{"formula": "cubic Co2ZrEr", "sg": "Fm-3m", "case": "under biaxial strain of +1.5% in the (110) plane", "xc": "HSE06", "average volume per atom [Å³/atom]": 18.5}
{"formula": "rhombohedral BiBa2SbO6", "case": "under biaxial strain of +1% in the (0001) plane", "experimental value": "unstrained BiBa2SbO6 (R-3): volume = 15.66 Å³/atom (diffraction)", "xc": "HSE06", "average volume per atom [Å³/atom]": 15.8}
{"formula": "monoclinic Nb2CrTaC4", "sg": "C2/m", "xc": "PBEsol", "average volume per atom [Å³/atom]": 10.5}
{"formula": "monoclinic Ga2S3", "sg": "Cc", "case": "+1.2% biaxial strain in the (001) plane", "experimental value": "unstrained Ga2S3 (Cc): volume = 21.34 Å³/atom (294 K, diffraction)", "xc": "PBEsol", "average volume per atom [Å³/atom]": 22.0}
{"formula": "cubic Ti7LaO12", "sg": "Im-3", "xc": "PBEsol", "average volume per atom [Å³/atom]": 10.7}
{"formula": "monoclinic Al7Ni2Nb2Ta", "sg": "Cm", "case": "+3% strain applied along the [010] axis", "xc": "BEEF-vdW", "average volume per atom [Å³/atom]": 15.6}
{"formula": "Cd3ZnS4", "sg": "P-43m", "xc": "Stillinger-Weber (force field)", "average volume per atom [Å³/atom]": 23.5}
{"formula": "hexagonal Cu4Ti3SiGe", "sg": "P-62m", "xc": "PBEsol", "average volume per atom [Å³/atom]": 13.6}
{"formula": "wurtzite mercury telluride", "experimental value": "HgTe (F-43m): volume = 33.85 Å³/atom (diffraction)", "xc": "r²SCAN", "average volume per atom [Å³/atom]": 35.6}
{"formula": "zincite (zinc oxide)", "case": "under biaxial strain of -2.4% in the (10-10) plane", "experimental value": "unstrained ZnO (P63mc): volume = 11.90 Å³/atom (293 K, diffraction)", "xc": "Tersoff (force field)", "average volume per atom [Å³/atom]": 11.6}
{"formula": "V2Se5", "sg": "Pmmn", "xc": "rVV10", "average volume per atom [Å³/atom]": 29.0}
{"formula": "monoclinic Mo2ZnMgO8", "sg": "P2", "xc": "LDA", "average volume per atom [Å³/atom]": 10.5}
{"formula": "tetragonal potassium oxopentachloromolybdate(V) (K2MoOCl5)", "sg": "I4mm", "experimental value": "K2MoOCl5 (Pnma): volume = 25.21 Å³/atom (diffraction)", "xc": "SevenNet-l3i5+D3(BJ) (machine-learned potential)", "average volume per atom [Å³/atom]": 25.8}
{"formula": "cubic SnZn4Sr", "sg": "F-43m", "xc": "PBEsol", "average volume per atom [Å³/atom]": 19.9}
{"formula": "rock-salt YTe", "sg": "Fm-3m", "experimental value": "volume = 28.57 Å³/atom (diffraction)", "xc": "SOGGA11", "average volume per atom [Å³/atom]": 29.3}
{"formula": "hexagonal chromium(II) sulfide (CrS)", "sg": "P6_3/mmc", "case": "under biaxial strain of -1.2% in the (0001) plane", "experimental value": "unstrained CrS (P63/mmc): volume = 14.81 Å³/atom (diffraction)", "xc": "LDA", "average volume per atom [Å³/atom]": 12.0}
{"formula": "cubic GaMn2Nb", "sg": "Fm-3m", "case": "ferromagnetic (110) planes stacked antiferromagnetically", "xc": "PBEsol", "average volume per atom [Å³/atom]": 13.0}
{"formula": "tetragonal Cu2Mg2Sr", "sg": "I4/mmm", "xc": "PBEsol", "average volume per atom [Å³/atom]": 21.5}
{"formula": "rhombohedral LuAP (LuAlO3)", "sg": "R3m", "xc": "PBEsol", "average volume per atom [Å³/atom]": 10.0}
{"formula": "monoclinic ZrHfSeO5", "sg": "Pm", "case": "-1% strain applied along the [010] axis", "xc": "r2SCAN+D3(BJ)", "average volume per atom [Å³/atom]": 13.2}
{"formula": "tetragonal Cu2Y2Li", "sg": "P4/mbm", "xc": "r²SCAN", "average volume per atom [Å³/atom]": 21.3}
{"formula": "CeGa", "sg": "Cmcm", "case": "-1% biaxial strain in the (001) plane", "xc": "PET-OMat-S (machine-learned potential)", "average volume per atom [Å³/atom]": 25.3}
{"formula": "monoclinic C16H6S6", "sg": "C2/c", "case": "external pressure of 2 GPa", "experimental value": "C16H6S6 (C2/c) at ambient pressure: volume = 12.73 Å³/atom (160 K, diffraction)", "xc": "HSE06+D3(BJ)", "average volume per atom [Å³/atom]": 11.3}
{"formula": "SnO", "sg": "Cmce", "case": "at 4 GPa", "experimental value": "SnO (P4/nmm) at ambient pressure: volume = 17.46 Å³/atom (diffraction)", "xc": "rev-vdW-DF2", "average volume per atom [Å³/atom]": 16.0}
{"formula": "rhombohedral Hg2Cd2MgTe5", "sg": "R3m", "xc": "PET-OMat-S+D3(BJ) (machine-learned potential)", "average volume per atom [Å³/atom]": 34.5}
{"formula": "triclinic C16H12N2O8PtS4", "sg": "P-1", "case": "external pressure of 4 GPa", "experimental value": "C16H12N2O8PtS4 (P-1) at ambient pressure: volume = 11.49 Å³/atom (173 K, diffraction)", "xc": "HSE06+D3(BJ)", "remark": "doubtful: the cell isn't fully relaxed", "average volume per atom [Å³/atom]": 9.6}
{"formula": "Cs3NaTe4", "sg": "Immm", "case": "+1.6% uniaxial strain along [001]", "xc": "r²SCAN", "average volume per atom [Å³/atom]": 50.2}
{"formula": "MgCdZn4Se6", "sg": "P3m1", "case": "-1.5% uniaxial strain along [1-100]", "xc": "PET-OMat-S+D3(BJ) (machine-learned potential)", "average volume per atom [Å³/atom]": 24.0}
{"formula": "CF2O3S2", "sg": "P3121", "xc": "r2SCAN+D3(BJ)", "average volume per atom [Å³/atom]": 13.4}
{"formula": "monoclinic BiFe2Sr2PN", "sg": "Cm", "xc": "PBEsol", "average volume per atom [Å³/atom]": 19.4}
{"formula": "orthorhombic CdLi2SiS2Se2", "sg": "Fmm2", "xc": "PBEsol", "average volume per atom [Å³/atom]": 21.8}
{"formula": "tetragonal AlPt12Fe3", "sg": "P4/mmm", "case": "under biaxial strain of +0.75% in the (001) plane", "xc": "EAM (force field)", "average volume per atom [Å³/atom]": 14.2}